Calculations on BaSrSbCl [P4/mmm] (on the lattice of BaSrAsCl) with r²SCAN yield a bulk modulus of 49 GPa.
With SevenNet-0 (machine-learned potential), we obtain for NiCuAl2 [P3m1] a bulk modulus of 140 GPa.
Calculations on wurtzite BeTe [P63mc] with PET-MAD-S 1.6+D3(BJ) (machine-learned potential) yield a bulk modulus of 57 GPa. In the lab, BeTe (F-43m) shows a bulk modulus of 66.8 GPa.
With MACE-MPA-0 (machine-learned potential), we obtain for TiFe2Pd [P4mm] a bulk modulus of 149 GPa.
Calculations on MgZnSn2O6 [R3] with r2SCAN+rVV10 yield a bulk modulus of 169 GPa.
With PET-OMat-S (machine-learned potential), we obtain for PdRuSi [P-62m] a bulk modulus of 201 GPa.
Calculations on Zr2Ta3N5 [R-3m] with MACE-MPA-0 (machine-learned potential) yield a bulk modulus of 310 GPa.
With PET-MAD-S 1.6 (machine-learned potential), we obtain for InGa4P2As3 [R3m] a bulk modulus of 66 GPa.
Calculations on Sc2BiO4Br [P4/mmm] with MACE-MPA-0 (machine-learned potential) yield a bulk modulus of 83 GPa.
Calculations on orthorhombic tridymite (SiO2) [C2221] with PBE yield a bulk modulus of 23 GPa. Experiment gives SiO2 (amorphous) a bulk modulus of 38 GPa (293 K).
Calculations on rock-salt CdS [Fm-3m] with PBE yield a bulk modulus of 72 GPa. In experiments on CdS (hexagonal, P63mc), the bulk modulus is 61.4 GPa (single crystal, 293 K, Reuss value from single-crystal elastic constants).
Calculations on Sr2HfNbO6 [P4/mmm] with PBE yield a bulk modulus of 166 GPa.
With r²SCAN, we obtain for tin nitride [P31c] a bulk modulus of 126 GPa. Experimentally, Sn3N4 (Fd-3m) has a bulk modulus of 158 GPa (powder, high-pressure X-ray diffraction in argon).
With PBEsol, we obtain for KLaZrO4 [P4/nmm] a bulk modulus of 91 GPa.
Calculations on Mo3Al [Fm-3m] with EAM (force field) yield a bulk modulus of 172 GPa.
With GFN1-xTB (tight binding), we obtain for indium phosphide a bulk modulus of 68 GPa. In experiments on it, the bulk modulus is 71.1 GPa.
With PET-OMat-S (machine-learned potential), we obtain for TiNiSi2 [P4/mmm] a bulk modulus of 144 GPa.
With PET-OMat-S (machine-learned potential), we obtain for LaRh5 [P6/mmm] a bulk modulus of 160 GPa.
With LDA, we obtain for K2Ca2AsBi [P4mm] a bulk modulus of 22 GPa.
With PET-MAD-S 1.6 (machine-learned potential), we obtain for AlSbP2F2 [P2/m] a bulk modulus of 56 GPa.
With PBE, we obtain for TiMo [Pm-3m] a bulk modulus of 178 GPa.
With PBE, we obtain for PbNaO2 [P4/mmm] a bulk modulus of 91 GPa.
With rev-vdW-DF2, we obtain for aluminum a bulk modulus of 73 GPa. Experiment gives it a bulk modulus of 72 GPa (298 K).
With MACE-MPA-0 (machine-learned potential), we obtain for Fe2Pt2Co3 [I4/mmm] a bulk modulus of 195 GPa.
Calculations on Sn2Ge2Se3Te [Pmmm] with PET-OMat-S (machine-learned potential) yield a bulk modulus of 48 GPa.
Calculations on Cs2HgTe2 [Pbam] with PBEsol yield a bulk modulus of 11 GPa.
Calculations on beta-silicon nitride (started as P63) with PET-OMat-S (machine-learned potential) yield a bulk modulus of 231 GPa. In experiments on it, the bulk modulus is 234 GPa (β).
Calculations on rock-salt lanthanum phosphide with PBEsol yield a bulk modulus of 78 GPa. Measurements on LaP (Fm-3m) find a bulk modulus of 67 GPa.
Calculations on YOs3AlSi [P63/mmc] with MACE-MPA-0 (machine-learned potential) yield a bulk modulus of 198 GPa.
With PBE, we obtain for Sn2CdS3 [P-3m1] a bulk modulus of 60 GPa.
With SevenNet-0 (machine-learned potential), we obtain for Mn2FeCo9 [P4/mmm] a bulk modulus of 133 GPa.
Calculations on SnSi3 [R3m] (on the lattice of GeSi3) with SevenNet-0 (machine-learned potential) yield a bulk modulus of 114 GPa.